First-principles data

MS2 run on iron(II) sulphate (Pnma) finished: spin moment of Fe = 3.34 μB [measured: FeSO4 (CrVO4 type, Cmcm): ordered moment = 4.1 μB (for Fe)]
AM05 run on iron disilicide (Cmce) finished: net moment = 0.00 μB per atom
DFT (r2SCAN) run on BiTeI (P3m1) finished: lattice constant a = 4.396 Å, lattice constant c = 7.272 Å [measured: a = 4.31, c = 6.83 Å (CdI2 type (C6))]
DFT-PBE run on diamond cubic Si (Fd-3m) (remark: without LO-TO splitting) finished: top optical phonon = 503 cm⁻¹ [measured: highest zone-centre phonon = 520 cm⁻¹ (diamond cubic, single crystal, micro-Raman)]